Computed values

In2PSb (C222) by PBEsol => formation energy per atom 0.07 eV/atom
SrFeO2 (P4/mmm) by PBEsol => formation energy per atom -2.03 eV/atom
Ga2AlAs3 (P6_3mc) by PBE+D3(BJ) => formation energy per atom -0.34 eV/atom
T2-MgAl2C2 by revPBE+D3(BJ) => formation energy per atom -0.16 eV/atom
SrSnO2 (P4mm) by rev-vdW-DF2 => formation energy per atom -2.12 eV/atom
CrTiZrN3 (P3m1) by RPBE (remark: doubtful: it includes the strain energy of another functional's geometry) => formation energy per atom -1.09 eV/atom
AgInTe2 (P4/mmm) by PET-MAD-S 1.6 (machine-learned potential) => formation energy per atom -0.23 eV/atom [experiment: AgInTe2 (I-42d): formation enthalpy -115.1 kJ/mol (powder, 298 K, solid-state EMF at 420-489 K)]
SnZrGe2O8 (Pmm2) by PBEsol => formation energy per atom -1.97 eV/atom
bixbyite diindium trioxide by r²SCAN+D4 => formation energy per atom -1.90 eV/atom [experiment: formation enthalpy -925.79 kJ/mol (cubic, 298.15 K)]
LiAlO2 (P63/mmc) by vdW-DF-C09 => formation energy per atom -2.69 eV/atom [experiment: LiAlO2 (P41212): formation enthalpy -1190 kJ/mol, or -3.08 eV/atom (298 K, Kubaschewski's thermochemical tables)]
platinum monosilicide (P6_3/mmc) by PBEsol => formation energy per atom -0.63 eV/atom [experiment: PtSi (Pnma): formation enthalpy -120 kJ/mol (298.15 K)]
KGaSiO4 (P63) by WC (remark: doubtful: it includes the strain energy of another functional's geometry) => formation energy per atom -2.37 eV/atom